Q: What does GW (G0W0@PBE) give for rhombohedral Tl$_{3}$AsS$_{3}$ (R3m, #160) (under biaxial strain of +1.6% in the (0001) plane, other dimensions fixed)?
A: The calculated smallest direct gap is 1.463 eV.

Q: What does mBEEF give for ScTaN2O (Fmmm)?
A: The calculated smallest direct gap is 1.213 eV.

Q: What does HSE06 give for cubic lithium arsenate (P-43n, #218) (-1.5% isotropic strain within the (001) plane)?
A: The calculated smallest direct gap is 6.076 eV, the median energy of the optical transitions is 12.62 eV, the energy relative to the unstrained cell is 2.535 meV/atom and the mean in-plane stress, positive in tension is -2.372 GPa.

Q: What does PBEsol give for tetragonal SrCu$_{2}$SiS$_{4}$ (I-42m, #121)?
A: The calculated smallest direct gap is 1.310 eV.
Measurements on SrCu2SiS4 (P31) find a smallest direct gap of 3.4 eV (powder, diffuse reflectance).

Q: What does HSE06 give for rhombohedral Al$_{7}$NP$_{3}$As$_{3}$ (R3m, #160)?
A: The calculated smallest direct gap is 0.874 eV.

Task: estimate the r2SCAN+D3(BJ) result for Te2Se (R3m) (at 0.5 GPa).
Answer: calculated smallest direct gap 0.786 eV

Q: What does HSE06+D3 give for trigonal Hf$_{2}$ZrSn$_{2}$Se$_{10}$ (P-3m1, #164)?
A: The calculated smallest direct gap is 1.749 eV.

Q: What does GW (G0W0@r2SCAN) give for rhombohedral Hg$_{3}$Zn$_{4}$Te$_{7}$ (R3m, #160)?
A: The calculated smallest direct gap is 0.788 eV.

Q: What does HSE06 give for monoclinic Tl$_{2}$Cu$_{2}$ZrSe$_{4}$ (C2/m, #12) (+0.5% isotropic strain within the (001) plane)?
A: The calculated smallest direct gap is 0.974 eV.

Q: What does WC give for rhombohedral Sc$_{3}$InO$_{6}$ (R3, #146) (using the Sc$_{3}$VO$_{6}$ cell parameters)?
A: The calculated smallest direct gap is 4.269 eV.

Q: What does SCAN0 give for tetragonal NaClF (I4/mmm, #139) (-1.6% isotropic strain within the (110) plane) (remark: doubtful: the cell may not be fully relaxed)?
A: The calculated smallest direct gap is 4.883 eV.

Q: What does r²SCAN give for monoclinic Cd$_{2}$HgZnS$_{4}$ (Pm, #6)?
A: The calculated smallest direct gap is 1.174 eV.

Task: estimate the revPBE0 result for SrLi2S2 (I41/amd).
Answer: calculated smallest direct gap 4.799 eV

Task: estimate the GW (G0W0@r2SCAN) result for monoclinic K$_{4}$NiPdTe$_{4}$ (C2/m, #12).
Answer: calculated smallest direct gap 1.222 eV

Q: What does HSE06 give for γ-silicon nitride (Fd-3m, #227)?
A: The calculated smallest direct gap is 4.844 eV and the median energy of the optical transitions is 12.20 eV.
Experiment gives it a band gap of 4.85 eV (powder, soft X-ray emission and absorption).

Q: What does HSE06 give for Cu2SrSnSe4 (I-42m)?
A: The calculated smallest direct gap is 1.657 eV.

Q: What does HSE06 give for zircon scandium vanadate (under uniaxial strain of -3.6% in the [001] direction)?
A: The calculated smallest direct gap is 4.401 eV, the median energy of the optical transitions is 8.682 eV, the energy relative to the unstrained cell is 13.76 meV/atom and the uniaxial stress, positive in tension is -10.73 GPa.
Experiment gives unstrained ScVO4 (I41/amd) an optical gap of 3.49 eV (77 K, lowest band of the luminescence excitation spectrum).

Q: What does HSE06 give for Sn2As2Te5 (P-3m1) (-1.5% biaxial strain in the (0001) plane) (remark: doubtful)?
A: The calculated smallest direct gap is 0.346 eV.

Task: estimate the r²SCAN result for rhombohedral In$_{5}$CuSe$_{6}$S$_{2}$ (R3m, #160) (using the Sc$_{5}$CuSe$_{6}$S$_{2}$ cell parameters).
Answer: calculated smallest direct gap 0.265 eV

Q: What does evGW0@r2SCAN give for InAlAs2 (P3m1)?
A: The calculated smallest direct gap is 1.580 eV.

Task: estimate the mBEEF result for GaNaTe₂ (P-4m2, tetragonal).
Answer: calculated smallest direct gap 0.862 eV

Q: What does r²SCAN give for rhombohedral Al$_{7}$P$_{6}$Sb (R3m, #160) (remark: doubtful: the gap is so narrow that the bands may be crossed or inverted)?
A: The calculated smallest direct gap is 1.128 eV.

Q: What does HSE06 give for tetragonal CaGe$_{2}$S$_{3}$ (I4/mmm, #139)?
A: The calculated smallest direct gap is 0.972 eV and the hole mass (harmonic mean over directions) is 0.116 m_e.

Task: estimate the rev-vdW-DF2 result for triclinic C$_{6}$H$_{6}$BIO$_{2}$ (P-1, #2) (under 1.5 GPa).
Answer: calculated smallest direct gap 3.155 eV